Compound  Symmetry  Case  Theory  Remark  Result  experimental value
Ag2GaInO4  #164  -  M06-HF  -  calculated lowest direct bandgap 10.75 eV  -
GaAlB2Sb4  Pmm2  +2% biaxial strain in the (001) plane  r²SCAN  doubtful: the gap is so narrow that the bands may be crossed or inverted  calculated lowest direct bandgap 0.078 eV  -
Cs2AuAs  Cmcm  +1.5% biaxial strain in the (001) plane, other dimensions held  HSE06  -  calculated lowest direct bandgap 1.617 eV  -
Br6KNaPb2  #146  -  WC  -  calculated lowest direct bandgap 2.708 eV  -
La2O5Pd2  #84  shear strain of +4.5% between the [001] and [110] directions  r2SCAN50+SOC  -  calculated lowest direct bandgap 6.662 eV  -
O6PbSc2Sn  #146  +3% equibiaxial strain in (0001)  HSE06  -  calculated lowest direct bandgap 3.370 eV; strain energy per atom 22.60 meV/atom; average in-plane stress (tensile positive) 9.089 GPa  -
CuFMgTe  #129  -  HSE06  -  calculated lowest direct bandgap 1.111 eV; G_Hill 8.88 GPa; Young's modulus E in the Hill approximation 25.55 GPa; elastic tensor component C11 115.0 GPa; elastic tensor component C12 50.07 GPa; elastic tensor component C13 45.75 GPa  -
Sc3InAl2N6  P3m1  -  HISS  -  calculated lowest direct bandgap 3.105 eV  -
CdH5K3  #140  -  r²SCAN  -  calculated lowest direct bandgap 4.001 eV  -
CdS3TeZn3  #156  at a pressure of 0.5 GPa  r²SCAN  -  calculated lowest direct bandgap 0.683 eV  -
CdSe2Zn  #160  -2% equibiaxial strain in (0001)  vdW-DF2  -  calculated lowest direct bandgap 0.247 eV  unstrained CdSe2Zn (alloy, F-43m): band gap = 2.1 eV (experimental value quoted from Adachi's 2009 compilation)
tellurium  #148  at a pressure of 1 GPa  GGA-PBEsol  -  calculated lowest direct bandgap 0.654 eV  Te (P3121) at ambient pressure: band gap = 0.33 eV (298 K)
Cd3Be3Se5Te  P3m1  -  GW (G0W0@HSE06)  -  calculated lowest direct bandgap 2.368 eV  -
Ba5SSe4  #71  +1.6% axial strain in the [010] direction  DD-RSH-CAM  -  calculated lowest direct bandgap 3.606 eV  -
AlInTe3  #11  shear strain of +3.6% between the [010] and [001] directions  DD-RSH-CAM  -  calculated lowest direct bandgap 1.500 eV  -
AlIn3N4  #6  -  RS-DDH  -  calculated lowest direct bandgap 1.430 eV  -
half-Heusler AsCoTi  -  -  AM05  -  calculated lowest direct bandgap 2.032 eV  -
ScAlN2  P3m1  at 5 GPa  GGA-PBEsol  -  calculated lowest direct bandgap 3.299 eV  -
KRbTe  #129  -  r2SCAN+D3(BJ)  -  calculated lowest direct bandgap 2.345 eV  -
stishovite (silicon(IV) oxide)  #136  -3% axial strain in the [100] direction  B1WC  -  calculated lowest direct bandgap 7.535 eV  unstrained SiO2 (P42/mnm): optical gap = 8.75 eV (single crystal, 290 K, optical absorption threshold)
As4Cd4CsK2Rb  #12  -  HSE06  -  calculated lowest direct bandgap 0.500 eV  -
Sr6STeSe4  C2/m  -  HSEsol  -  calculated lowest direct bandgap 3.292 eV  -
BrF2Na  #194  at a pressure of 16 GPa  GW (G0W0@r2SCAN)  -  calculated lowest direct bandgap 4.313 eV  -
MgIn4As4Se  R3m  -  M06-SX  -  calculated lowest direct bandgap 0.611 eV  -